Simulation summary

Formula, Symmetry, Case, Method, Remark, Result, experiment
trigonal Sn₅SiGe₆, P31m, "substitutional arsenic impurity at the germanium site (site 1 of 3), site fraction 1/18", DFT (r2SCAN), -, a-axis lattice constant 7.396 Å; lattice parameter c 6.981 Å; mean dopant–neighbour distance over the 4 closest atoms 2.671 Å; change in cell volume per atom 0.718 %, -
rutile GeO₂, -, "substitutional gallium impurity at the germanium site, site fraction 1/8", DFT-PBEsol, -, a-axis lattice constant 4.446 Å; lattice parameter c 2.896 Å; mean dopant–neighbour distance over the 6 closest atoms 1.953 Å; change in cell volume per atom 1.245 %, -
rhombohedral PbSnSSe, R3m, "substitutional indium impurity at the tin site, site fraction 1/7", DFT-PBE, -, a-axis lattice constant 4.273 Å; lattice parameter c 20.93 Å; mean dopant–neighbour distance over the 6 closest atoms 3.007 Å; change in cell volume per atom -1.472 %, -
monoclinic Si₃GeO₈, C2, -, DFT (r2SCAN), -, a-axis lattice constant 7.059 Å; b-axis length 7.051 Å; lattice parameter c 6.928 Å, -
alpha-PbO2-type SnO₂, Pbcn, -, DFT (r2SCAN), -, a-axis lattice constant 4.732 Å; b-axis length 5.743 Å; lattice parameter c 5.238 Å; calculated density 7.032 g/cm3; ⟨dNN⟩ 2.035 Å; mean Sn–neighbor distance (6 nearest neighbors) 2.069 Å, "a = 4.714, b = 5.727, c = 5.214 Å (powder, X-ray diffraction, on the paper's own axes); SnO2 (cassiterite, P42/mnm): density = 6.9 g/cm³ (specific gravity)"
monoclinic Si₅C₃Ge₂, Cm, "substitutional boron impurity at the carbon site (site 2 of 3), dopant: B, 11.1%", DFT-PBEsol, -, a-axis lattice constant 11.79 Å; b-axis length 3.231 Å; lattice parameter c 8.558 Å; mean dopant–neighbour distance over the 3 closest atoms 1.998 Å; change in cell volume per atom 1.570 %, -
rhombohedral ScGeSbTe₄, R3m, -, rev-vdW-DF2, -, a-axis lattice constant 4.200 Å; lattice parameter c 41.21 Å; calculated density 5.933 g/cm3; ⟨dNN⟩ 2.911 Å; mean Sc–neighbor distance (6 nearest neighbors) 2.943 Å, -
Y2HfTiO7, Cm, -, DFT-PBEsol, -, a-axis lattice constant 6.745 Å; b-axis length 9.394 Å; lattice parameter c 5.381 Å, -
AsSb3Se3Te3, Cm, -, PBE+D3(BJ), -, a-axis lattice constant 7.081 Å; b-axis length 4.088 Å; lattice parameter c 19.15 Å, -
monoclinic PtNiGe₂, P2₁/c, -, DFT-PBEsol, -, a-axis lattice constant 7.104 Å; b-axis length 5.934 Å; lattice parameter c 5.554 Å; calculated density 11.32 g/cm3; ⟨dNN⟩ 2.386 Å; β angle of the conventional unit cell 90.06 °, -
trigonal W₂C, P-31m, "substitutional chlorine impurity at the carbon site (site 1 of 2), site fraction 1/9", DFT (r2SCAN), -, a-axis lattice constant 5.367 Å; lattice parameter c 4.707 Å; mean dopant–neighbour distance over the 6 closest atoms 2.364 Å; change in cell volume per atom 4.204 %, -
Sb3GaSe4Te2, -, "Cl substituting for Se (site 1 of 4) in a sheet, 1 in 8", DFT-PBE, "doubtful: the k-mesh, or the interpolation on it, may be too coarse", a-axis lattice constant 4.076 Å; b-axis length 6.842 Å; thickness t measured between outermost atomic centres 8.412 Å; per-atom area change ΔA/A0 0.723 %, -
MoTaS2Se2, P3m1, -, PBE+D3(BJ), -, a-axis lattice constant 3.289 Å; lattice parameter c 12.34 Å, -
In3PSb2, I-4m2, -, DFT-PBE, -, a-axis lattice constant 4.535 Å; lattice parameter c 19.20 Å; calculated density 5.203 g/cm3; ⟨dNN⟩ 2.748 Å; shortest interatomic contact 2.659 Å, -
rhombohedral Sb₂Se₃, -, -, PBE+D3(BJ), -, a-axis lattice constant 4.027 Å; lattice parameter c 28.04 Å; calculated density 6.079 g/cm3; ⟨dNN⟩ 2.837 Å; average interlayer distance d 9.347 Å, "Sb2Se3 (R-3m): a = 4.02 Å (film, 15 nm, RHEED); Sb2Se3 (orthorhombic, Pnma): density = 5.81 g/cm³"
orthorhombic Li₂MnF₄, Cmmm, -, DFT-PBEsol, -, a-axis lattice constant 5.738 Å; b-axis length 8.600 Å; lattice parameter c 3.173 Å, -
trigonal Ga₄TeSeS₂, P3m1, "substitutional bromine impurity at the selenium site, site fraction 1/4", PBE+D3(BJ), -, a-axis lattice constant 3.787 Å; lattice parameter c 15.83 Å; mean dopant–neighbour distance over the 3 closest atoms 2.728 Å; change in cell volume per atom 0.562 %, -
orthorhombic Nb₂AsP, Pmm2, -, DFT-PBEsol, -, a-axis lattice constant 3.373 Å; b-axis length 3.377 Å; lattice parameter c 11.47 Å; calculated density 7.411 g/cm3; ⟨dNN⟩ 2.548 Å; shortest interatomic contact 2.513 Å, -
GaAlO3, R32, "Zn substituting for Al, 1 in 8", DFT-PBEsol, -, a-axis lattice constant 4.910 Å; lattice parameter c 13.28 Å; mean dopant–neighbour distance over the 6 closest atoms 2.048 Å; change in cell volume per atom 1.203 %, -
cubic Na₆CdCl₈, Fm-3m, -, DFT-PBE, -, a-axis lattice constant 11.37 Å, -
maldonite (Au₂Bi), -, "substitutional germanium impurity at the bismuth site, site fraction 1/8", DFT-PBEsol, -, a-axis lattice constant 7.911 Å; mean dopant–neighbour distance over the 16 closest atoms 3.279 Å; change in cell volume per atom -1.096 %, -
trigonal HfZrS₂Se₂, P3m1, "substitutional bromine impurity at the sulfur site (next to 3 Hf), +2.4% (0001) epitaxial strain, dopant fraction 1/8", PBE+D3(BJ), -, a-axis lattice constant 3.759 Å; lattice parameter c 11.82 Å; mean dopant–neighbour distance over the 3 closest atoms 2.813 Å; change in cell volume per atom 1.110 %, -
orthorhombic CuInSnO₄, Imma, -, DFT-PBEsol, -, a-axis lattice constant 6.037 Å; b-axis length 6.430 Å; lattice parameter c 9.158 Å, -
2H-MoS₂, -, "substitutional phosphorus impurity at the sulfur site, +1% (0001) epitaxial strain, dopant fraction 1/16", PBE+D3(BJ), -, a-axis lattice constant 3.179 Å; lattice parameter c 11.81 Å; mean dopant–neighbour distance over the 3 closest atoms 2.415 Å; change in cell volume per atom -1.817 %, -